First-principles data

Q: What does DFT (PBEsol) give for Ga₃P₂As (I4̄m2)?
A: The volume is 20.9 Å³/atom.

Q: What does r2SCAN meta-GGA give for K₂PtSi₂ (P3̄m1) (at the lattice parameters of Rb₂PtSi₂) (remark: doubtful: the gap is so narrow that the bands may be crossed or inverted)?
A: The calculated band gap is 0.02 eV.

Q: What does r2SCAN meta-GGA give for Tl3AsSe3 (R3m) (remark: without LO-TO splitting)?
A: The highest zone-center phonon frequency is 243 cm-1.

Q: What does MACE-MPA-0 (machine-learned potential) give for CoPdSi2 (P21)?
A: The lowest optical phonon at the zone centre (negative if imaginary) is 81.68 cm⁻¹.

Q: What does DFT (PBEsol) give for GeSi14C (P3m1) (-0.8% uniaxial strain along [11-20])?
A: The volume is 18.9 Å³/atom.

Q: What does WC give for anatase VO2 (I41/amd) (on the lattice of NbO2)?
A: The net magnetic moment is 0.33 μB/atom.

Q: What does r²SCAN+D3(BJ) give for Hg₂ClI (I4mm) (uniaxially strained by +1% along [110])?
A: The calculated band gap is 2.07 eV.

Q: What does DFT (PBEsol) give for MnMoC₂ (P6₃/mmc) (under 3 GPa)?
A: The density is 8.094 g/cm³, the mean distance to the nearest neighbour is 2.061 Å and the mean distance from the C site to its 6 nearest neighbours is 2.091 Å.

Task: estimate the AM05 result for zinc silicon nitride (P3m1) (under biaxial strain of +1.2% in the (0001) plane).
Answer: volume 10.7 Å³/atom

Task: estimate the r2SCAN meta-GGA result for Y₆InAlN₈ (C2/m) (uniaxially strained by +0.75% along [100]).
Answer: energy relative to the unstrained cell 0.748 meV/atom and uniaxial stress, positive in tension 2.354 GPa

Q: What does DFT (PBE) give for a sheet of SnGe3Se4 (-1.6% biaxial strain in its plane)?
A: The mean distance to the nearest neighbour is 2.584 Å, the height between the outermost atoms is 2.817 Å, the shortest distance from Se to its first shell of neighbours is 2.534 Å and the longest distance from Se to its first shell of neighbours is 3.012 Å.

Q: What does SevenNet-l3i5 (machine-learned potential) give for Pb₂ZrSnO₆ (P4mm)?
A: The energy relative to the P4/mmm structure is -27.64 meV/atom.

Task: estimate the r2SCAN meta-GGA result for Pt₄GeV (P6̄m2) (under biaxial strain of +2.4% in the (0001) plane).
Answer: lattice constant a 4.458 Å, lattice constant c 5.427 Å, density 16.07 g/cm³, mean distance to the nearest neighbour 2.601 Å, shortest distance from V to its first shell of neighbours 2.574 Å and longest distance from V to its first shell of neighbours 2.896 Å

Task: estimate the PET-OMat-S (machine-learned potential) result for CoNiGe₄ (R3̄m).
Answer: bulk modulus 123 GPa

Q: What does DFT (PBEsol) give for Rb₂Li₂AsBr (R3m)?
A: The volume is 36.6 Å³/atom.

Q: What does DFT (PBEsol) give for Ba₃Zr₂SnO₉ (Cmmm) (remark: doubtful: it includes the strain energy of another functional's geometry)?
A: The formation energy is -3.12 eV/atom.

Q: What does DFT (PBEsol) give for RuMnAl2 (P4/mmm)?
A: The formation energy is -0.44 eV/atom.

Task: estimate the SevenNet-l3i5 (machine-learned potential) result for MgZnO2 (Pmm2) (P-4m2 order).
Answer: energy relative to the Pm order -1.011 meV/atom

Q: What does r2SCAN meta-GGA give for δ-tungsten mononitride (P6̄m2)?
A: The density of states within about 0.2 eV of the Fermi level is 0.494 states/eV per atom and the mean Fermi velocity is 7.319 10⁵ m/s.

Task: estimate the MACE-MPA-0 (machine-learned potential) result for TiTaNbIr₉ (P4mm) (remark: without LO-TO splitting).
Answer: highest zone-center phonon frequency 227 cm-1

Q: What does r2SCAN meta-GGA give for a two-dimensional crystal of BiInSe₃?
A: The calculated smallest direct gap is 0.889 eV.

Task: estimate the DFT-LDA result for a two-dimensional crystal of tantalum disulfide (+3% in-plane biaxial strain).
Answer: lowest optical phonon at the zone centre (negative if imaginary) 203.5 cm⁻¹

Q: What does DFT-LDA give for CrSBr (Pmmn) (-1.6% uniaxial strain along [001])?
A: The largest spin moment on one atom is 2.670 μB, the energy relative to the unstrained cell is 0.404 meV/atom and the uniaxial stress, positive in tension is -0.398 GPa.
Experimentally, CrSBr (Pmmn) has an ordered moment of 3.09 μB (for Cr, at 1.8 K, by neutron diffraction, on a powder).

Q: What does DFT-LDA give for ZrSi4C3Ge2 (R3m) (at 6 GPa) (remark: doubtful: the cells may differ in a second way, such as a distortion that only some of them made, so their differences needn't come from the stated change)?
A: The density of states within about 0.2 eV of the Fermi level is 0.344 states/eV per atom.

Q: What does r2SCAN meta-GGA give for Cu3Au-type MnNi₃ (under biaxial strain of -0.5% in the (111) plane)?
A: The density of states at the Fermi level is 0.418 states/eV per atom, the mean Fermi velocity is 4.632 10⁵ m/s, the spin polarisation near the Fermi level is -22.01 % and the largest spin moment on one atom is 3.450 μB.
Experiment gives unstrained MnNi3 (Pm-3m) an ordered moment of 3.18 μB (powder, for Mn, ordered, W = 0.905, neutron diffraction).

Q: What does r2SCAN meta-GGA give for Ge7Si5 (P3m1)?
A: The hole mass (harmonic mean over directions) is 0.122 m_e.

Q: What does DFT (PBE) give for La3TiAl2O9 (P4/mmm) (-2% uniaxial strain along [110])?
A: The volume is 11.4 Å³/atom.

Q: What does DFT-LDA give for TaWSe₂Te₂ (P3m1) (under biaxial strain of -1.5% in the (0001) plane) (remark: doubtful)?
A: The density of states within about 0.4 eV of the Fermi level is 0.488 states/eV per atom.

Q: What does r2SCAN meta-GGA give for Ga3PAs2 (Cc) (+0.75% biaxial strain in the (010) plane)?
A: The lattice constant a is 6.899 Å, the lattice constant b is 11.82 Å, the lattice constant c is 6.898 Å, the density is 4.884 g/cm³, the mean distance to the nearest neighbour is 2.401 Å and the shortest distance from P to its first shell of neighbours is 2.373 Å.

Task: estimate the DFT-LDA result for In₂GaPAs₂ (I4̄m2).
Answer: formation energy -0.24 eV/atom

Q: What does SevenNet-0 (machine-learned potential) give for magnesium metagermanate (Cm)?
A: The volume is 11.3 Å³/atom.
In the lab, MgGeO3 (C2/c) shows a volume of 10.88 Å³/atom (293 K, diffraction).

Q: What does DFT-LDA give for Ta₃CrO₈ (Immm) (at the lattice parameters of V₃CrO₈)?
A: The net magnetic moment is 0.21 μB/atom.